Simulation summary

- tetragonal SnTe$_{4}$Tl$_{2}$Zn in I-42m: r2SCAN+rVV10 computed E$_{gap}$ 0.53 eV
- orthorhombic P$_{2}$S$_{6}$Tl$_{2}$ in Immm: r2SCANh magnetic moment per atom 0.00 μB/atom
- tetragonal Gd$_{2}$Ni$_{2}$Pb in P4/mbm: r²SCAN modulus of rigidity (G) 34 GPa, modulus of elasticity in tension 89 GPa
- CaMgSi in Pnma: r2SCAN+rVV10 mean atomic volume 22.6 Å^3/atom; vs experimental value: volume 22.68 Å³/atom (100 K, diffraction)
- tetragonal Ba$_{2}$O$_{6}$SnTc in P4/mmm: HSE computed E$_{gap}$ 1.94 eV
- trigonal CrO$_{6}$SbY in P312: r2SCAN+U mean atomic volume 12.2 Å^3/atom
- trigonal sodium perchlorate in P3$_{1}$21: GGA-PBE mean atomic volume 14.7 Å^3/atom; vs experimental value: NaClO4 (Cmcm): volume 13.58 Å³/atom (diffraction)
- monoclinic FeLu$_{2}$Na$_{2}$O$_{5}$ in C2/m: r2SCAN+U mean atomic volume 12.9 Å^3/atom
- FeMoTeO6 in P21212: r2SCAN+U E$_{f}$ -1.61 eV atom⁻¹
- Mn2GeAs in P-6m2: r²SCAN magnetic moment per atom 1.66 μB/atom
- trigonal BrFPd in P3m1: r2SCAN+rVV10 E$_{f}$ -0.88 eV atom⁻¹
- monoclinic Cl$_{2}$F$_{2}$Ru in P2$_{1}$/c: r2SCAN+rVV10 mean atomic volume 19.5 Å^3/atom
- Mn2Fe3Co in P4/nmm: r²SCAN mean atomic volume 12.4 Å^3/atom
- Sc2O3 in C2/c: GGA-PBE computed E$_{gap}$ 3.94 eV; vs experimental value: Sc2O3 (bixbyite, Ia-3): band gap 6.3 eV
- orthorhombic K$_{2}$LiP$_{2}$V in Ibam: r2SCAN+rVV10 magnetic moment per atom 0.00 μB/atom
- K2LiOsO6 in Imm2: r²SCAN maximum atomic magnetic moment μ$_{max}$ 0.50 Bohr magnetons, saturation magnetization 0.00 T, ferromagnetic stabilization energy relative to the lowest competing magnetic order -5 meV per magnetic atom